Computed values

[PET-OMat-S (machine-learned potential)] FeSi2 (space group P4/mmm): volume per atom = 12.5 Å³/atom; vs lab value: volume = 12.88 Å³/atom (diffraction)
[DFT-PBEsol] Mg2Zn4S5Te (space group P3): volume per atom = 21.6 Å³/atom
[DFT-HSE06] LaNiO3 (space group Imma, No. 74): volume per atom = 11.0 Å³/atom; vs lab value: LaNiO3 (R-3c): volume = 11.25 Å³/atom (diffraction)
[DFT (LDA)] TaAgCo2 (space group P4/mmm, No. 123): volume per atom = 13.1 Å³/atom